Computed values

## CsY2CuTe2Se2 (P3m1)
r²SCAN+rVV10 results
density: 5.42 g/cc
decomposition energy ΔEd (compound minus competing phases): 98 meV atom⁻¹
crystal binding energy relative to isolated atoms: 4.49 eV atom⁻¹

## monoclinic AlF3 (P21/m)
r²SCAN results
B0: 42 GPa
measured: AlF3 (R-3c): bulk modulus 53.06 GPa (powder, 295 K, diamond-anvil X-ray diffraction)

## tetragonal Ti11Si5 (I422)
r²SCAN results
density: 4.45 g/cc
decomposition energy ΔEd (compound minus competing phases): 29 meV atom⁻¹
crystal binding energy relative to isolated atoms: 5.32 eV atom⁻¹
total DOS at the Fermi energy: 0.56 per eV per atom

## tetragonal MgZnBe2Se4 (I-4)
r²SCAN+rVV10 results
atomic volume: 20.4 Å3/atom